First-principles data

| Compound | Space group | Case | Method | V/N [Å³/atom] | measured |
|---|---|---|---|---|---|
| Gd2AgGa3 | P3m1 | - | r2SCAN | 21.3 | - |
| MnRhSi | P-62m | - | PBE | 13.8 | - |
| F5Nb2O7V2 | P1 | - | r2SCAN+rVV10 | 17.0 | - |
| Ac4BiBrO4 | C2/m | - | r2SCANh | 24.8 | - |
| zirconium tantalum molybdenum carbide Zr3TaMoC5 | R3m | - | r2SCAN | 12.0 | - |
| lithium cobalt manganese oxide Li2CoMn3O8 | R3m | - | r2SCAN | 9.6 | - |
| KFe4S5 | C2/m | - | r2SCAN | 24.2 | - |
| LiBa3Rh intermetallic | P6_3/mmc | - | r2SCAN+rVV10 | 42.3 | - |
| PrPt2Be intermetallic | P6_222 | non-spin-polarized | PBE | 18.5 | - |
| lithium gadolinium tungstate | P-1 | - | r2SCAN+U | 12.9 | - |
| cyanogen chloride | Pmmn | - | revPBE+D3 | 20.6 | volume = 21.63 Å³/atom (diffraction) |
| cerium osmium boride CeOs3B2 | P6/mmm | - | r2SCAN | 13.4 | - |
| AsK2PtSb | Amm2 | non-spin-polarized | r2SCAN | 30.7 | - |
| CsKH2 | P4/nmm | - | r2SCAN+rVV10 | 28.3 | - |
| potassium actinium chloride K4Ac7Cl25 | P2_1/m | - | r2SCAN | 28.7 | - |
| cesium bismuth chromium fluoride Cs2BiCrF6 | I4/mmm | - | r2SCAN+U | 20.7 | - |
| calcium iron rhodium oxide Ca3FeRhO6 | R-3c | - | r2SCAN+U | 11.8 | volume = 11.94 Å³/atom (diffraction) |
| vanadium manganese arsenide VMn2As | Fm-3m | - | r2SCAN | 14.3 | - |
| silver aluminum sulfide | Cmmm | - | HSE06 | 22.9 | AgAlS2 (P3m1): volume = 18.14 Å³/atom (diffraction) |
| CoVO4 | Cmcm | - | r2SCAN+U+rVV10 | 10.5 | - |
| strontium manganite | P6_3mc | - | r2SCAN+U | 12.6 | SrMnO3 (P63/mmc): volume = 11.64 Å³/atom (diffraction) |
| BaF2O5Ta2 | I4/mmm | - | r2SCAN+rVV10 | 12.9 | - |
| manganese bismuth antimonide Mn2BiSb | P6_3/mmc | - | r2SCAN | 23.5 | - |
| F12LaSb3 | R3m | - | r2SCAN+D3 | 14.7 | - |
| InGaBr2 | Pmma | - | r2SCAN+rVV10 | 28.9 | - |
| Ag2RaGeTe4 | I222 | - | r2SCAN | 34.4 | - |
| rubidium copper hydride RbCuH2 | C2/c | - | r2SCAN | 17.4 | - |
| calcium platinum oxide Ca2PtO4 | Pbam | - | r2SCAN | 12.5 | - |
| gold(I) chloride | Cmme | - | r2SCAN+rVV10 | 24.4 | - |
| BF2LiO | Pna2_1 | - | PBE | 10.5 | - |
| Ac2CoInO6 | C2/m | - | r2SCAN+U | 13.0 | - |
| RbSnBi | P63mc | - | PBE | 42.5 | - |